Calculated properties

Task: estimate the DFT-PBEsol result for Ge substituting for Si (site 2 of 2) in Hf3Si3N8 (space group C2) (1 in 6).
Answer: ΔE$_{sub}$ 1.71 eV

Q: What does DFT-PBEsol give for neutral $\mathrm{V_{Hf}}$ in C$_3$HfTi$_2$ (space group I4/mmm) (30-atom cell)?
A: The DOS within ~0.4 eV of E$_F$ is 0.260 states/eV per atom.

Task: estimate the DFT-HSE06 result for the (110) surface plane of Co$_4$CuPt$_5$ (space group P4/mmm) (7.6 Å film) (remark: doubtful: it includes the strain energy of another functional's geometry).
Answer: specific surface energy 1.77 J/m²

Q: What does DFT-PBEsol give for the (010) surface plane of BaN$_3$W (space group C2/m) (7.7 Å film)?
A: The computed band gap is 0.95 eV.

Q: What does mBEEF give for the (10$\bar{1}$0) surface plane of CsI$_3$V (space group P6$_3$/mmc) (6.9 Å film) (remark: not the ground state)?
A: The valence band maximum below the vacuum level is 4.17 eV.

Task: estimate the DFT-HSE06 result for FeO$_6$RuSr$_2$ (space group Fm$\bar{3}$m).
Answer: computed band gap 1.46 eV

Q: What does r2SCAN+rVV10 give for Pb$_2$SSe$_7$Sn$_6$ (space group Cm)?
A: The electron band mass is 0.20 m_0.

Task: estimate the DFT-PBEsol result for Sc4RhGa3 (space group P4/mmm).
Answer: incompressibility 97 GPa

Task: estimate the PET-MAD-S 1.6 (machine-learned potential) result for a neutral Zr vacancy in Hf2Zr2NbS10 (space group P-3m1) (45-atom cell, from the pure elements) (remark: doubtful: it includes the strain energy of another functional's geometry).
Answer: ΔE$_f$ 7.41 eV

Q: What does HSE12s give for the (010) surface of YbBr2 (space group Pbcn) (8.1 Å film)?
A: The computed minimum direct energy gap is 4.033 eV.

Q: What does DFT-r2SCAN give for $\mathrm{P_{As}}$ (4-fold site) in As$_2$CaPd (space group P2$_1$/m) (1 in 16)?
A: The DOS within ~0.4 eV of E$_F$ is 0.327 states/eV per atom.

Task: estimate the HSEsol result for SnGeTe4 (space group I-4).
Answer: computed band gap 0.26 eV

Task: estimate the DFT-r2SCAN result for Li2ZnCdAs2 (space group P-4m2).
Answer: Voigt–Reuss–Hill shear modulus 39.16 GPa, Young's modulus (Voigt–Reuss–Hill average) 95.31 GPa, c$_{11}$ 110.2 GPa, c$_{12}$ 24.68 GPa, c$_{13}$ 33.34 GPa and c$_{33}$ 101.9 GPa

Q: What does DFT-r2SCAN give for $\mathrm{In_{B}}$ (site 2 of 2) in Al$_2$B$_3$N$_5$ (space group I$\bar{4}$m2) (6.67% In)?
A: The computed widest band gap in the vicinity of the Fermi level is 3.130 eV and the computed occupied-unoccupied gap is 3.130 eV.

Task: estimate the PET-MAD-S 1.6 (machine-learned potential) result for the (10$\bar{1}$0) surface plane of Cd$_5$Se$_6$Zn (space group P31m) (12.8 Å film).
Answer: specific surface energy 0.33 J/m²

Q: What does DFT-r2SCAN give for the (001) surface plane of In$_2$PdZr (space group Cmcm) (13.9 Å film)?
A: The ⟨d$_{NN}$⟩ is 2.756 Å, the height difference between the highest and lowest nuclei in the film is 13.27 Å and the minimum atomic pair distance r$_{min}$ is 2.670 Å.

Q: What does DFT-r2SCAN give for AlGaS$_2$Se (space group Cc) (remark: doubtful)?
A: The hole eff. mass (directional harmonic avg.) is 1.985 m_0.

Task: estimate the vdW-DF-C09 result for Ni$_3$Pt$_5$Si$_8$ (space group Pm).
Answer: DOS within ~0.4 eV of E$_F$ 0.269 states/eV per atom

Task: estimate the DFT-PBEsol result for $\mathrm{Mn_{Co}}$ in CoIr$_7$ (space group Fm$\bar{3}$m) (1 in 4) (remark: doubtful).
Answer: DOS within ~0.4 eV of E$_F$ 0.996 states/eV per atom, spin polarisation near the Fermi level -2.17 %, total magnetic moment per cell 5.546 μB and largest atomic spin magnetic moment 2.656 μB

Task: estimate the DFT-HSE06 result for K$_2$NiO$_2$ (space group I4/mmm).
Answer: volume per atom 20.2 Å^3/atom
Experiment gives it a volume of 20.06 Å³/atom (diffraction).

Task: estimate the PET-MAD-S 1.6+D3(BJ) (machine-learned potential) result for the (100) surface plane of AsB$_3$N$_2$ (space group I$\bar{4}$m2) (5.7 Å film).
Answer: specific surface energy 0.83 J/m²

Task: estimate the DFT-PBEsol result for neutral $\mathrm{Cd_{i}}$ in Cd$_5$HgS$_4$Te$_2$ (space group P1) (24-atom cell).
Answer: max. displacement of host atoms 3.861 Å

Task: estimate the MACE-MPA-0 (machine-learned potential) result for neutral $\mathrm{V_{Cu}}$ (next to 8 Pt and 4 Ru) in AlCu$_2$Pt$_4$Ru (space group P4/mmm) (32-atom cell, from the pure elements).
Answer: ΔE$_f$ 1.39 eV

Q: What does HSE06+D3(BJ) give for Ti substituting for Nb in NbVO5 (space group C2/m) (1 in 6) (remark: doubtful)?
A: The computed widest band gap in the vicinity of the Fermi level is 2.216 eV.